When Zr on the Sn site in CdI2-type tin diselenide (1 out of 9) is calculated with DD-r2SCANH, the theoretical largest spacing between adjacent energy levels near the Fermi level is 1.290 eV and the theoretical E_LUMO − E_HOMO is 1.290 eV. As measured, undoped SnSe2 (1T layered hexagonal (trigonal), P-3m1) has a band gap of 1.0 eV (optical absorption).
We ran HSEsol on a neutral Se vacancy (site 2 of 2) in ordered PbS0.4Se0.4Te0.2 (Cm) (supercell of 30 atoms) and found that its theoretical largest spacing between adjacent energy levels near the Fermi level is 0.814 eV and its theoretical E_LUMO − E_HOMO is 0.814 eV.